LaPrSc2Pt4Ge4 in C2/m was studied in SOGGA11, where its theoretical E_gap equals 0.00 eV.
VZn2Ga in P4/mmm was studied in HSE06, where its theoretical E_gap equals 0.00 eV.
CoPS in P2₁/c was studied in PBEsol, where its theoretical E_gap equals 0.28 eV. When CoPS (pyrite-type derivative, tetragonal) is measured, the band gap is 0.4 eV (298 K).
A (11-20)-oriented surface of PbSnO₃ in R-3 (10.9 Å film) was studied in HSE12s+SOC, where its theoretical E_gap equals 3.97 eV. When bulk PbSnO3 (Fd-3m) is measured, the band gap is 2.8 eV (powder, UV-vis diffuse reflectance).
Within MS2, Co₂Ni₃Al₅ in C2/m is found to have a theoretical E_gap of 0.00 eV.
NbSe2 in Cmcm was studied in HSE12s, where its theoretical E_gap equals 0.00 eV. When NbSe2 (trigonal prismatic polymorph) is measured, the band gap is 0 eV (a metal, no gap).
Within HSE06, a (110)-oriented surface of Nb₅Te₄ in I4/m (7.3 Å film) is found to have a theoretical E_gap of 0.00 eV.
A (101)-oriented surface of Pt₅Zn₄Ga in P4/mmm (5.6 Å film) was studied in r²SCAN, where its theoretical E_gap equals 0.00 eV.